DFT results

r²SCAN gives Ag2Li2SrP2 (space group #166) a volume of 18.6 Å³/atom.
HSE predicts that MgBeGe2P4 (space group #82) (-3.6% equibiaxial strain in (001)) has a volume of 18.8 Å³/atom.
r2SCAN+SOC predicts that CaPtZn2 (space group #123) has a volume of 17.9 Å³/atom.
r2SCAN-L predicts that SrHfO3 (space group #63) has a volume of 13.4 Å³/atom.
optB88-vdW gives HfIr3 (space group Pm-3m) a volume of 15.7 Å³/atom. As measured, it has a volume of 15.13 Å³/atom (diffraction).
r2SCAN-L predicts that antifluorite Li2O (+2.4% equibiaxial strain in (110)) has a volume of 8.2 Å³/atom. As measured, unstrained Li2O (Fm-3m) has a volume of 8.26 Å³/atom (diffraction).
GGA-PBEsol gives NaAuPbSe2 (space group P2/c) a volume of 26.7 Å³/atom.
r²SCAN gives Ta5Rh (space group #123) a volume of 17.3 Å³/atom.